TaN (space group P6₃mc)
functional: MACE-MPA-0 (machine-learned potential)
remark: doubtful: it relaxed to a cell whose proportions differ from the given one's by over 8%
volume: 13 Å3/atom
experiment: TaN (P6/mmm): volume 11.31 Å³/atom (diffraction)

Mg₂CoAlO₅ (space group Ima2)
functional: PBE+U
volume: 10 Å3/atom

B₈P₃As₂Sb₃ (space group P3m1)
functional: PET-MAD-S 1.6 (machine-learned potential)
VRH shear modulus G: 108.6 GPa
E_VRH: 256.9 GPa
elastic constant C11: 288.7 GPa
elastic constant C12: 69.08 GPa
elastic constant C13: 35.84 GPa
elastic constant C33: 358.3 GPa

Se (space group P3121), -1.6% biaxial strain in the (0001) plane
functional: PBE+D3(BJ)
strain energy: 1.440 meV/atom
mean in-plane stress σ_∥ (positive = tensile): -0.555 GPa

Pb₂ZrSnO₆ (space group Amm2)
functional: MACE-MPA-0 (machine-learned potential)
lowest optical phonon frequency at Γ (imaginary shown as negative): -65.39 1/cm

RuCuAl4 (space group P4/nmm), -2% biaxial strain in the (001) plane
functional: PBE
remark: doubtful
strain energy: 5.994 meV/atom

monoclinic HfO₂ (space group P2₁/c), under uniaxial strain of -2% in the [001] direction
functional: PET-MAD-S 1.6 (machine-learned potential)
strain energy: 3.136 meV/atom
uniaxial stress σ (positive in tension): -4.087 GPa

ordered Ba₀.₅Sr₀.₅Cd₂As₂ (space group P3̄m1), external pressure of 0.5 GPa
functional: r2SCAN
unit-cell parameter a: 4.504 Å
lattice parameter c: 15.14 Å
density: 6.083 g/cm3
average nearest-neighbor distance: 2.838 Å
smallest first-neighbour distance of barium: 3.305 Å
longest Ba–neighbour distance in the first coordination sphere: 3.305 Å

WTeReSe₉ (space group P3m1)
functional: PET-OMAD-S (machine-learned potential)
volume: 26 Å3/atom

ordered Ge₀.₈Sn₀.₂Se₀.₂Te₀.₈ (space group R3m)
functional: PBEsol
density: 6.323 g/cm3
average nearest-neighbor distance: 2.844 Å
unit-cell parameter a: 4.171 Å
lattice parameter c: 52.23 Å
average distance from the Ge site to its 6 nearest neighbors: 2.959 Å

LiTaO₃ (space group P4/mbm)
functional: PBEsol
lowest optical phonon frequency at Γ (imaginary shown as negative): -194.6 1/cm
mean clamped-ion dielectric constant: 5.459
experiment: LiTaO3 (R3c): electronic permittivity 4.73 (single crystal, at 500 nm, in the basal plane, square of index near 500 nm, not long-wavelength limit)

MnPd₃ (space group Pm3̄m)
functional: PBE
magnetic moment: 1.1 μB per atom

In₂GaSb₃ (space group Cm)
functional: MACE-MPA-0 (machine-learned potential)
lowest optical phonon frequency at Γ (imaginary shown as negative): 37.63 1/cm

CuSnO₂ (space group P4mm), uniaxial [001] strain of +4.5%, laterally clamped
functional: PBE+D3(BJ)
remark: doubtful
strain energy: 0.155 meV/atom

ordered Ge₀.₁₈₇₅Si₀.₈₁₂₅ (space group Pm), (001) in-plane biaxial strain of -1.5%
functional: PBE
computed minimum direct band gap: 0.504 eV

TiNbCo₆ (space group P4/mmm), under uniaxial strain of -2% in the [001] direction
functional: PBEsol
density of states within about 0.2 eV of the Fermi energy: 1.090 states/eV per atom
strain energy: 3.427 meV/atom
uniaxial stress σ (positive in tension): -4.611 GPa

ordered In₀.₇₅Ga₀.₂₅Te₀.₂₅Se₀.₇₅ (space group P3m1), under uniaxial strain of +2% in the [112̄0] direction
functional: GW (G0W0@PBE)
computed E_gap: 0.6 eV

MnS (space group F4̄3m), external pressure of 2 GPa
functional: r2SCAN
remark: doubtful: it includes the strain energy of another functional's geometry
H − H(NiAs-type): -317.5 meV/atom

RhFe4 (space group R-3m)
functional: PET-OMat-S (machine-learned potential)
VRH shear modulus G: 74.13 GPa
E_VRH: 185.0 GPa
elastic constant C11: 252.8 GPa
elastic constant C12: 33.24 GPa
elastic constant C13: 50.70 GPa
elastic constant C33: 338.9 GPa

GeC (space group P6₃/mmc), external pressure of 1.5 GPa
functional: rev-vdW-DF2
remark: doubtful: the gap is so narrow that the bands may be crossed or inverted
computed minimum direct band gap: 0.216 eV

Si₃CGe₂ (space group P3m1)
functional: LDA
density of states within about 0.2 eV of the Fermi energy: 0.133 states/eV per atom

HfZr₂AlN₄ (space group Pmm2)
functional: MS2
density of states within about 0.2 eV of the Fermi energy: 0.248 states/eV per atom

Ru3Ni5Ge2Si2 (space group P3m1)
functional: r2SCAN
volume: 12 Å3/atom

α-V₂O₅
functional: PBE+D3(BJ)
volume: 13 Å3/atom
experiment: volume 12.80 Å³/atom (292 K, diffraction)